Simulation summary

Ga$_2$PAs (Cm) | DFT (PBEsol) | calculated bandgap energy 0.90 eV [experiment: Ga2PAs (alloy, F-43m): band gap = 2.0 eV (300 K)]
Ca$_2$Mg$_4$Se$_3$S$_3$ (P2/c), superlattice with 2/2 periodicity | DD-RSH-CAM (remark: doubtful: the k-mesh, or the interpolation on it, may be too coarse) | calculated bandgap energy 3.93 eV
FeCo$_2$Ga (Fm$\bar{3}$m) | r2SCAN meta-GGA | calculated bandgap energy 0.00 eV [experiment: band gap = 0 eV (metallic, no gap)]
Pb$_2$SeS (P4/nmm), superlattice with 2/2 periodicity | GW (G0W0@r2SCAN) | calculated bandgap energy 0.73 eV [experiment: PbS0.5Se0.5 (alloy, Fm-3m): band gap = 0.33 eV (300 K)]
ZrIr2Cu (P4/mmm) | vdW-DF-cx | calculated bandgap energy 0.00 eV
Mg$_2$CoZn$_3$ (R$\bar{3}$m) | DFT (PBEsol) | calculated bandgap energy 0.00 eV
Cr$_4$CoRh (Pmma), superlattice with 2/2 periodicity | r2SCAN meta-GGA (remark: doubtful) | calculated bandgap energy 0.00 eV
NbNi$_2$ (Immm) | r2SCAN+rVV10 | calculated bandgap energy 0.00 eV
Bi$_2$VSbO$_8$ (P2/c), superlattice with 2/2 periodicity | HSE06 hybrid DFT | calculated bandgap energy 3.60 eV
Ni$_2$TeS$_6$ (P$\bar{3}$1m) | DFT-LDA | calculated bandgap energy 0.00 eV
Ta$_5$V$_5$Ru$_2$ (Pmmm), superlattice with 1/1 periodicity | r2SCAN+SOC | calculated bandgap energy 0.00 eV
hexagonal VB$_2$ | TASK | calculated bandgap energy 0.00 eV [experiment: band gap = 0 eV (a metal, no gap)]